First-principles data

compound; symmetry; case; theory; ΔH_f [eV atom⁻¹]; measured
Magnéli phase V8O15; -; -; r²SCAN; -2.66; formation enthalpy -5490 kJ/mol (powder, 298.15 K, combustion calorimetry)
Tl2ZrI5Cl; I4mm, tetragonal; -; r2SCAN+rVV10; -1.04; -
Gd2CBr; P6_3/mmc, hexagonal; -; r²SCAN; -1.12; -
Mo0.238Cr0.762Si2; P6_222, hexagonal; random solid solution; r²SCAN; -0.28; -
Mo3N2; R-3m, rhombohedral; -; r²SCAN; -0.42; -
Ga0.25In0.75TaO4; P2/c, monoclinic; random solid solution; r²SCAN; -2.64; -
Mo0.5V0.5B; Cmcm; random alloy; r²SCAN; -0.72; -
InP0.111As0.889; F-43m, cubic; random solid solution; r2SCAN+rVV10; -0.36; -
Ni0.5Co1.5GeO4; Fd-3m, cubic; random solid solution; r2SCAN+U; -1.58; -
hexagonal GeSb2Te4; R-3m, rhombohedral; -; r2SCAN+rVV10; -0.10; formation enthalpy -0.1172 eV/atom (layered tetradymite-like, 298 K, silver-saturated, extrapolated from 455-505 K, EMF of galvanic cells)
BaZn(CO3)F2; P6_3/m, hexagonal; -; r²SCAN; -2.57; -
Hf2Ge0.75Ni0.25; I4/mcm, tetragonal; random solid solution; r²SCAN; -0.59; -